Simulation summary

According to r2SCAN, Zr2RhIn8 (space group P4/mmm) has an average volume per atom of 21.9 Å^3/atom.
At the r²SCAN+rVV10 level, Ca3BiI3 (space group Pm-3m) shows an average volume per atom of 36.8 Å^3/atom.
At the r²SCAN+rVV10 level, TlY2AsSe2 (space group R-3m) shows an average volume per atom of 27.5 Å^3/atom.
At the r²SCANh level, Cr2F9 (space group P1) shows an average volume per atom of 12.6 Å^3/atom.
At the PBE level, Ca2EuPt3P3 (space group P-62m) shows an average volume per atom of 20.5 Å^3/atom.
At the HSEsol level, SrCaS2 (space group P4/mmm) shows an average volume per atom of 24.7 Å^3/atom.
According to r²SCAN+rVV10, Rb2HfO3 (space group C2/m) has an average volume per atom of 16.6 Å^3/atom.
According to r²SCAN+U, Li3V2Si2O10 (space group Cm) has an average volume per atom of 10.6 Å^3/atom.
At the r²SCAN+rVV10 level, CsGdZnTe3 (space group Cmcm) shows an average volume per atom of 36.0 Å^3/atom. In experiments on it, the volume is 35.98 Å³/atom (153 K, diffraction).
At the r²SCAN+rVV10 level, Cs2KAcI6 (space group R3) shows an average volume per atom of 52.2 Å^3/atom.
According to r2SCAN, SrRh2Si2 (space group I4/mmm) (spin polarization neglected) has an average volume per atom of 18.0 Å^3/atom.
According to HSEsol, Ba2AsCl (space group R-3m) has an average volume per atom of 35.5 Å^3/atom.
According to r²SCAN+rVV10, Cs2MnCrS4 (space group C2) has an average volume per atom of 29.7 Å^3/atom.
According to r2SCAN, BaCa2F6 (space group Immm) has an average volume per atom of 15.4 Å^3/atom.
According to r2SCAN, KTiTaO5 (space group P2_1/m) has an average volume per atom of 15.2 Å^3/atom.
At the r2SCAN level, WRuSn (space group F-43m) shows an average volume per atom of 18.8 Å^3/atom.
According to r2SCAN, PmCo5 (space group P6/mmm) has an average volume per atom of 14.2 Å^3/atom.
According to r²SCAN+D4, IrTeCl (space group P213) has an average volume per atom of 20.8 Å^3/atom.
At the HSE06 level, CaZn2Sb2 (space group P-3m1) shows an average volume per atom of 25.8 Å^3/atom. Measurements on it find a volume of 25.50 Å³/atom (diffraction).
At the r²SCAN+D4 level, (C2H8N)2(Br2)Br2 (space group P-1) shows an average volume per atom of 11.9 Å^3/atom.
At the PBE level, KCuH2 (space group I4/mcm) shows an average volume per atom of 16.6 Å^3/atom.
At the HSE06 level, KAlO2 (space group I-42d) shows an average volume per atom of 14.5 Å^3/atom. In the lab, KAlO2 (Pbca) shows a volume of 14.35 Å³/atom (diffraction).
At the r2SCAN level, V2OsN (space group P6_3/mmc) shows an average volume per atom of 11.2 Å^3/atom.
At the r²SCAN+U level, CuMn2F6 (space group P-1) shows an average volume per atom of 12.4 Å^3/atom.
At the r2SCAN level, Pd2PtGa (space group P4/mbm) shows an average volume per atom of 14.8 Å^3/atom.
According to r2SCAN, LuOs2Si2 (space group I4/mmm) has an average volume per atom of 16.3 Å^3/atom.
At the r2SCAN level, RbCoF4 (space group P4/mmm) shows an average volume per atom of 15.6 Å^3/atom.
At the r²SCAN+rVV10 level, RbKBe2O3 (space group Pnma) shows an average volume per atom of 14.8 Å^3/atom.
At the r2SCAN level, La3Pd4Zn4 (space group Immm) shows an average volume per atom of 20.5 Å^3/atom.
According to r²SCAN+rVV10, K2TeBr6 (potassium hexabromotellurate) (space group P4/mnc) has an average volume per atom of 32.8 Å^3/atom. Measurements on K2TeBr6 (Fm-3m) find a volume of 34.47 Å³/atom (diffraction).
According to r2SCAN, Cs2CoO2 (space group C2/c) has an average volume per atom of 24.2 Å^3/atom.
According to r²SCAN+U, Fe4O5(OH)3 (space group Pm) has an average volume per atom of 9.2 Å^3/atom.